First-principles data

Formula  Symmetry  Case  Method  Calculated E_gap [eV]  measured
tungsten trioxide  R3c, rhombohedral  -  r2SCAN+rVV10  2.81  WO3 (phase not stated): band gap = 2.8 eV (indirect, approximate)
SrBi2O6  P-31m, trigonal  -  G0W0 with spin-orbit coupling  3.12  optical gap = 2.0 eV (diffuse reflectance)
Ca3CuO4  Pmmm, orthorhombic  -  HSE  3.06  -
KBaRuF6  I-4  -  HSE  2.72  -
Li2HgS2  I4/mmm, tetragonal  -  r2SCANh  3.57  -
CoGa2TiO6  Pnnm, orthorhombic  -  r2SCAN+U  2.18  -
Fe2TiS4  P-3m1  -  r²SCAN  0.00  -
ZnSc2O3(TeO3)  P21/c, monoclinic  ISPIN = 1  r2SCAN+rVV10  3.74  -
Mn2Fe3Al3  Immm, orthorhombic  -  r²SCAN  0.00  -
Pd8Si  Cmcm  -  r²SCAN  0.00  -
ZrCO4  P-1  -  r2SCAN+rVV10  4.14  -
zirconium oxysulfide  P-62m, hexagonal  -  HSE  1.32  -
Co3In2P4  P21/m  -  r2SCAN+rVV10  0.00  -
Bi2ZnFeTe5  C2/m, monoclinic  -  r2SCAN+rVV10  0.00  -
ZrIBr  P31m  -  r²SCAN  0.58  -
ordered Sn0.5Ge0.5  C2/m, monoclinic  -  r²SCAN  0.00  -
Fe3InO6  Pc, monoclinic  -  HSE  3.49  -
CdI2-type germanium disulfide  -  ISPIN = 1  r2SCAN+rVV10  0.93  GeS2 (amorphous): optical gap = 3.2 eV (298 K, approximate)
Fe4Ga2O9  P-3c1, trigonal  -  r²SCAN  1.39  -
Rb2Se2O7  P1, triclinic  -  HSE  5.39  -
boron monoxide  Pnnm, orthorhombic  -  r2SCAN+rVV10  3.05  -
KBaLaScInN4  P4/nmm, tetragonal  -  r²SCAN  0.00  -
LiCuTe  F-43m, cubic  -  HSE  2.24  -
CuOs3O8  Cmmm, orthorhombic  -  r2SCAN+U  0.00  -
alumina  Cc, monoclinic  -  DD-r2SCANH  8.22  Al2O3 (α, corundum, R-3c): band gap = 8.75 eV
SrZr2N2S2  R-3m, rhombohedral  -  HSE  2.37  -
PtTiF7  P1, triclinic  -  r2SCAN+rVV10  1.53  -
zinc-blende aluminum phosphide  F-43m, cubic  -  HSE  2.28  band gap = 2.45 eV (300 K, indirect absorption edge)
Fe2(P2O7)Cl2  C2, monoclinic  -  HSE  3.71  -
Sr3BiMnFeSb2O12  Cc, monoclinic  -  HSE  2.09  -
CuHfF2  P-4, tetragonal  -  r²SCAN  0.00  -
ZnZrN2  Pna21, orthorhombic  -  HSE  3.74  -